{"formula": "rhombohedral InGaAsSb", "sg": "R3m", "xc": "r2SCAN+SOC", "B0 [GPa]": 55}
{"formula": "orthorhombic SnTi2O6", "sg": "C222", "xc": "PBE0", "computed minimum direct band gap [eV]": 5.808}
{"formula": "rhombohedral Li2MgMn3O8", "sg": "R-3m", "measured": "Li2MgMn3O8 (cation-ordered cubic spinel, P4332): ordered moment = 3 μB (powder, for Mn, 1.8 K, SQUID magnetisation isotherm up to 7 T)", "xc": "DFT (PBE)", "maximum site-projected spin moment [μ_B]": 2.500}
{"formula": "MnFeP2S6", "case": "ultrathin sheet", "xc": "hybrid DFT (HSE06)", "remark": "doubtful: this k-mesh is coarse for a metal", "work function Φ [eV]": 5.24}
{"formula": "Pb2TiSiO6", "sg": "P4/mmm", "case": "on the lattice of Ca2TiSiO6", "xc": "DFT (PBE)", "average nearest-neighbor distance ⟨dNN⟩ [Å]": 1.986, "Pb-site bond length averaged over the 12 nearest neighbours [Å]": 2.656}
{"formula": "HfNbN2", "sg": "P4/mmm", "xc": "DFT (PBEsol)", "density of states N(E) averaged over approximately EF ± 0.2 eV [states/eV per atom]": 0.423}
{"formula": "hexagonal boron nitride", "case": "under biaxial strain of -0.5% in the (0001) plane", "xc": "DFT (LDA)", "total energy per atom referenced to zero strain [meV atom⁻¹]": 1.613, "half-trace of the in-plane stress tensor (compression negative) [GPa]": -5.805}
{"formula": "hexagonal hafnium(IV) silicate", "sg": "P-6m2", "case": "under biaxial strain of -2% in the (10-10) plane", "measured": "unstrained HfSiO4 (I41/amd): highest zone-centre phonon = 1018 cm⁻¹ (Raman spectroscopy)", "xc": "DFT (PBEsol)", "remark": "without LO-TO splitting", "highest optical phonon frequency at Γ [1/cm]": 1201}
{"formula": "domeykite (copper(I) arsenide)", "case": "[001] axis strained uniaxially by -1.5%", "xc": "PET-OMAD-S (machine-learned potential)", "total energy per atom referenced to zero strain [meV atom⁻¹]": 0.936, "σ_uniaxial (tensile > 0) [GPa]": -1.473}
{"formula": "monoclinic CrMoAl8", "sg": "C2/m", "xc": "MS2", "magnetic moment per atom [μ_B/atom]": 0.10}
{"formula": "tetragonal Ba2TiSnO6", "sg": "P4/mmm", "case": "[001] axis strained uniaxially by +1%", "xc": "DFT (PBE)", "computed band gap Eg [eV]": 2.13}
{"formula": "cubic NiCdCuAl", "sg": "F-43m", "xc": "DFT (PBE)", "mass density [g/cm^3]": 7.523, "average nearest-neighbor distance ⟨dNN⟩ [Å]": 2.657, "lattice parameter a [Å]": 6.136, "Cd-site bond length averaged over the 8 nearest neighbours [Å]": 2.657}
{"formula": "nitratine (nitrate of soda)", "sg": "R-3c", "case": "[11-20] axis strained uniaxially by -0.5%", "xc": "DFT (PBEsol)", "remark": "doubtful", "directionally averaged hole effective mass (harmonic mean) [m_0]": 6.693}
{"formula": "orthorhombic BaCdPb2", "sg": "Amm2", "xc": "DFT (PBEsol)", "mass density [g/cm^3]": 7.802, "average nearest-neighbor distance ⟨dNN⟩ [Å]": 3.204, "lattice parameter a [Å]": 4.632, "b lattice parameter [Å]": 4.651, "cell parameter along the c axis [Å]": 13.12, "avg. 1NN shell distance (Pb site) [Å]": 3.277}
{"formula": "Laves phase CsBi2", "xc": "DFT (PBEsol)", "mean atomic volume [Å³ per atom]": 37.3}
{"formula": "Ru5Co3Al8", "sg": "Pmmm", "xc": "PET-OMat-S (machine-learned potential)", "formation energy per atom [eV/atom]": -0.61}
{"formula": "cubic MgZnAl4O8", "sg": "F-43m", "case": "[001] axis strained uniaxially by -2%", "xc": "rigid-ion Morse (force field)", "mean atomic volume [Å³ per atom]": 9.3}
{"formula": "tetragonal AlTaCo6", "sg": "P4/mmm", "xc": "DFT (LDA)", "mean atomic volume [Å³ per atom]": 10.8}
{"formula": "orthorhombic ScTaV2Re2", "sg": "Imm2", "case": "applied [001]–[010] shear of +3.38%", "xc": "DFT (PBEsol)", "density of states N(E) averaged over approximately EF ± 0.2 eV [states/eV per atom]": 0.466, "total energy per atom referenced to zero strain [meV atom⁻¹]": 5.265, "τ [GPa]": 3.127}
{"formula": "rock-salt TaC", "sg": "Fm-3m", "xc": "DFT (PBE)", "remark": "without LO-TO splitting", "highest optical phonon frequency at Γ [1/cm]": 538}
{"formula": "B1 indium mononitride", "case": "under biaxial strain of -0.75% in the (001) plane", "measured": "unstrained InN (P63mc): volume = 15.39 Å³/atom (diffraction)", "xc": "MACE-MPA-0 (machine-learned potential)", "mean atomic volume [Å³ per atom]": 12.8}
{"formula": "orthorhombic Na4AuCoO5", "sg": "Cmcm", "xc": "DFT (r2SCAN)", "maximum site-projected spin moment [μ_B]": 2.920}
{"formula": "rhombohedral Na2NbSbO6", "sg": "R-3", "case": "R-3 chemical order, 100% hetero-pairs", "xc": "DFT (PBE)", "mean atomic volume [Å³ per atom]": 13.5}
{"formula": "β-gallium monoselenide", "sg": "P63/mmc", "case": "under biaxial strain of +2.4% in the (0001) plane", "measured": "unstrained GaSe (P63/mmc): smallest direct gap = 1.97 eV (powder, diffuse reflectance)", "xc": "PBE+D3(BJ)", "computed minimum direct band gap [eV]": 0.311}
{"formula": "tetragonal RuNiCu", "sg": "I4mm", "case": "[100] axis strained uniaxially by +1.5%", "xc": "DFT (PBE)", "density of states N(E) averaged over approximately EF ± 0.2 eV [states/eV per atom]": 1.300, "mean Fermi velocity ⟨vF⟩ [10⁵ m/s]": 2.714, "total energy per atom referenced to zero strain [meV atom⁻¹]": 1.617, "σ_uniaxial (tensile > 0) [GPa]": 2.544}
{"formula": "cubic AgCo3", "sg": "Pm-3m", "case": "at the lattice parameters of RhCo3", "xc": "DFT (PBE)", "B0 [GPa]": 216}
{"formula": "rock-salt CsCl", "sg": "Fm-3m", "case": "+1% biaxial strain in the (001) plane", "xc": "DFT (PBEsol)", "total energy per atom referenced to zero strain [meV atom⁻¹]": 0.743, "half-trace of the in-plane stress tensor (compression negative) [GPa]": 0.349}
{"formula": "hexagonal HfMoN2", "sg": "P-6m2", "xc": "DFT (PBE)", "density of states N(E) averaged over approximately EF ± 0.2 eV [states/eV per atom]": 0.609, "mean Fermi velocity ⟨vF⟩ [10⁵ m/s]": 2.812}
{"formula": "zinc(II) iodide", "case": "ultrathin sheet", "xc": "PBEsol+D3(BJ)+SOC", "ionization potential (IP) [eV]": 5.67}
{"formula": "monoclinic CdZnW2O8", "sg": "P2", "case": "under biaxial strain of +3% in the (100) plane", "xc": "PET-OMat-S (machine-learned potential)", "mean atomic volume [Å³ per atom]": 12.8}
{"formula": "tetragonal chromous oxide", "sg": "P42/mmc", "case": "under biaxial strain of +0.8% in the (001) plane", "xc": "SCAN", "magnetic moment per atom [μ_B/atom]": 0.00}
{"formula": "tetragonal TaRu", "case": "ε_biax = +2% in the (110) plane, all other strains zero", "xc": "DFT (PBEsol)", "density of states N(E) averaged over approximately EF ± 0.2 eV [states/eV per atom]": 1.011, "mean Fermi velocity ⟨vF⟩ [10⁵ m/s]": 4.843, "total energy per atom referenced to zero strain [meV atom⁻¹]": 20.72, "half-trace of the in-plane stress tensor (compression negative) [GPa]": 10.65}